Calculated properties

Q: What does DFT (r2SCAN) give for Al₆BP₇ (R3m)?
A: The lattice constant a is 3.790 Å, the c is 65.39 Å, the crystallographic density D_x is 2.386 g/cm^3 and the mean distance to the closest neighbouring atom is 2.284 Å.

Q: What does hybrid DFT (HSE06) give for Cd₂STe (I4₁/amd)?
A: The DOS within ~0.4 eV of E_F is 0.143 states/eV per atom and the largest normal-mode wavenumber at the simulation cell's Brillouin-zone center is 252.6 1/cm.

Task: estimate the DFT (LDA) result for RuCuZn (P4/nmm).
Answer: calculated bandgap 0.00 eV

Task: estimate the hybrid DFT (HSE06) result for Ag₂CoBr₄ (I4̄2m).
Answer: largest normal-mode wavenumber at the simulation cell's Brillouin-zone center 232.6 1/cm and maximum atom-resolved spin moment 2.664 Bohr magnetons

Task: estimate the DFT (r2SCAN) result for GaAlAsSb (R3m) ((0001) in-plane biaxial strain of -1%).
Answer: volume per atom 25.7 Å^3/atom

Task: estimate the r2SCAN+D3(BJ) result for Sc₃CdGa₂ (P4/mmm).
Answer: ΔH_f -0.58 eV/atom

When CaSi2 (layered Zintl phase, R-3m) at ambient pressure is measured, the highest zone-centre phonon is 415 cm⁻¹ (powder, Raman spectroscopy).
Q: What does DFT (PBEsol) give for AlB2-type CaSi₂ (P6/mmm) (pressure: 5 GPa) (remark: without LO-TO splitting)?
A: The ω_max(Γ) is 462 1/cm.

Q: What does DFT (PBEsol) give for CrNi₄ (I4/m) (constrained to the MoNi₄ lattice) (remark: without LO-TO splitting)?
A: The ω_max(Γ) is 248 1/cm.

Task: estimate the DFT (r2SCAN) result for YScBi₂O₈ (P2).
Answer: mean bond length at the Y site for 8-fold coordination 2.462 Å and mean bond length at the Sc site for 8-fold coordination 2.414 Å

Q: What does hybrid DFT (HSE06) give for Co₃Ga₂Al (P4/mmm)?
A: The single-crystal elastic constant C33 is 341.8 GPa, the single-crystal elastic constant C44 is 135.4 GPa, the Hill-averaged Poisson ratio is 0.253, the longitudinal acoustic velocity (polycrystalline average) is 6.615 km/s, the isotropic aggregate V_S is 3.805 km/s and the Θ_D (elastic) is 560.3 K.

Q: What does RS-DDH give for GeSiC2 (P-4m2) (+1% biaxial strain in the (001) plane)?
A: The calculated bandgap is 2.40 eV.

Q: What does MACE-MPA-0 (machine-learned potential) give for GaPOSe₃ (P1)?
A: The bulk modulus is 22 GPa.

Task: estimate the r2SCAN+SOC result for AgCuBi (C2/m).
Answer: DOS within ~0.2 eV of E_F 0.394 states/eV per atom

Q: What does DFT (r2SCAN) give for Sr₄YSc₇O₁₆ (Pm) (pressure: 8 GPa)?
A: The volume per atom is 12.1 Å^3/atom.

Task: estimate the DFT (LDA) result for B19 VPt (Pmma).
Answer: DOS within ~0.2 eV of E_F 0.925 states/eV per atom and mean magnitude of the group velocity on the Fermi surface 3.415 10⁵ m/s

Q: What does DFT (PBEsol) give for CsZnSbBr4Cl2 (C2)?
A: The bulk modulus is 14 GPa.